{"compound": "tetragonal intermetallic CaIrSn", "space_group": "#129", "system": "(100) slab, 4.4 Å film", "method": "TASK", "work function [eV]": 2.94}
{"compound": "orthorhombic calcium gold aluminum silicide Ca2Au3Al4Si2", "space_group": "#65", "system": "(110) slab, 12.2 Å film", "method": "MS0", "work function [eV]": 4.05}
{"compound": "intermetallic Co5NiGa6", "system": "film, in (010) orientation,, about 12 Å thick ({110} on the underlying cubic axes), with Rh for the outermost Co", "method": "mBEEF", "work function [eV]": 4.89}
{"compound": "La2IrRhB2N2", "space_group": "P-4m2", "system": "(001) surface, 7.5 Å film", "method": "HSE06", "work function [eV]": 1.82}
{"compound": "MgTi5N6", "space_group": "C2/m", "system": "(010) surface, 13.4 Å film", "method": "HSE12s", "work function [eV]": 3.15}
{"compound": "manganese gallium silicide Mn2Ga2Si", "system": "film, in (0001) orientation,, about 10 Å thick (on the ordered crystal's own axes), with Al for the outermost Ga", "method": "r2SCAN", "remark": "doubtful", "work function [eV]": 4.08}
{"compound": "tetragonal nickel germanide NiGe4", "space_group": "#125", "system": "(101) slab, 5.7 Å film", "method": "HSE06", "work function [eV]": 4.47}
{"compound": "tetragonal intermetallic MgLa2Y", "space_group": "#119", "system": "(100) slab, 9.9 Å film", "method": "r2SCAN+rVV10", "work function [eV]": 2.98}
{"compound": "tetragonal intermetallic CrRu5Al4", "space_group": "#123", "system": "(101) slab, 11.6 Å film", "method": "r2SCAN", "remark": "doubtful", "work function [eV]": 3.98}
{"compound": "rhombohedral intermetallic Ni3Cu", "space_group": "#166", "system": "(11-20) slab, 7.4 Å film", "method": "PBEsol", "work function [eV]": 4.54}
{"compound": "orthorhombic intermetallic WMoIrAg", "space_group": "#25", "system": "(010) slab, 6.7 Å film", "method": "r2SCAN", "work function [eV]": 4.96}
{"compound": "tetragonal intermetallic Sc8Ta", "space_group": "#139", "system": "(001) slab, 9.0 Å film", "method": "HSE03", "work function [eV]": 3.15}
{"compound": "RhPdZnGa", "space_group": "P4mm", "system": "(110) surface, 6.4 Å film", "method": "LDA", "work function [eV]": 5.01}
{"compound": "tetragonal intermetallic Ti3Cu", "space_group": "#123", "system": "(110) slab, 6.1 Å film", "method": "HSE06", "work function [eV]": 3.89}
{"compound": "rhombohedral intermetallic Ti3In2", "space_group": "#166", "system": "(10-11) slab, 3.9 Å film", "method": "HISS", "remark": "doubtful", "work function [eV]": 4.17}
{"compound": "beta-W", "system": "(311) slab, 4.4 Å film", "method": "HSE06", "work function [eV]": 4.26, "experiment": "W (Im-3m): work function = 4.46 eV ((311) face)"}
{"compound": "L10 AuCu", "system": "(101) slab, 6.6 Å film", "method": "r2SCAN+SOC", "work function [eV]": 4.98}
{"compound": "nickel silver silicide Ni2AgSi", "system": "film, in (110) orientation,, about 8 Å thick (on the ordered crystal's own axes), with Au for the outermost Ag", "method": "optB86b-vdW", "work function [eV]": 4.98}
{"compound": "intermetallic Mg3Ir2PdIn3", "system": "film, in (10-10) orientation,, about 13 Å thick (on the ordered crystal's own axes)", "method": "LDA", "work function [eV]": 4.05}
{"compound": "Cs2LiFeCl6", "system": "(110) film, about 14 Å thick, with I for the outermost Cl", "method": "PBEsol", "work function [eV]": 5.37}
{"compound": "monoclinic intermetallic Y2Ni2Cu3", "space_group": "#12", "system": "(100) slab, 13.2 Å film", "method": "r2SCAN+rVV10", "work function [eV]": 3.20}
{"compound": "SrNiSi", "space_group": "P213", "system": "(110) surface, 8.8 Å film", "method": "HSEsol", "work function [eV]": 2.39}
{"compound": "tetragonal intermetallic WNi3Zn2", "space_group": "#123", "system": "(101) slab, 7.7 Å film", "method": "MS0", "work function [eV]": 4.43}
{"compound": "Co2GaGe2", "space_group": "P-3m1", "system": "(0001) surface, 9.4 Å film", "method": "HSE06", "remark": "doubtful", "work function [eV]": 4.69}
{"compound": "tetragonal intermetallic ZrAu2", "space_group": "#139", "system": "(100) slab, 8.9 Å film", "method": "LDA", "work function [eV]": 4.53}
{"compound": "trigonal intermetallic TiPd7Cu4", "space_group": "#164", "system": "(10-10) slab, 11.1 Å film", "method": "PBEsol", "remark": "doubtful: the cell's symmetry or starting geometry may have kept it from a lower structure", "work function [eV]": 4.88}
{"compound": "tetragonal intermetallic Pt2Pd", "space_group": "#139", "system": "(110) slab, 5.9 Å film", "method": "r2SCAN+D3(BJ)-ATM", "work function [eV]": 5.46}
{"compound": "trigonal intermetallic Sc2AuGa3", "space_group": "#156", "system": "(11-20) slab, 10.8 Å film", "method": "AM05", "work function [eV]": 3.98}
{"compound": "tetragonal intermetallic YScCu", "space_group": "#107", "system": "(110) slab, 14.1 Å film", "method": "r2SCAN+D3(BJ)-ATM", "work function [eV]": 3.03}
{"compound": "orthorhombic Hf2Nb2CN2", "space_group": "#44", "system": "(100) slab, 11.0 Å film", "method": "r2SCAN", "work function [eV]": 3.03}
{"compound": "rhombohedral lead tantalum ruthenium oxide Pb2TaRuO6", "space_group": "#148", "system": "(11-20) slab, 8.5 Å film", "method": "PBEsol", "work function [eV]": 4.77}
{"compound": "tetragonal scandium cobalt iron germanide ScCoFeGe2", "space_group": "#119", "system": "(100) slab, 7.7 Å film", "method": "HISS", "remark": "doubtful", "work function [eV]": 4.45}